WC gives Heusler HfCo2Sn (Fm-3m) a magnetic moment per atom of 0.5 μB/atom. Experimentally, it has a saturation moment per atom of 0.3875 μB.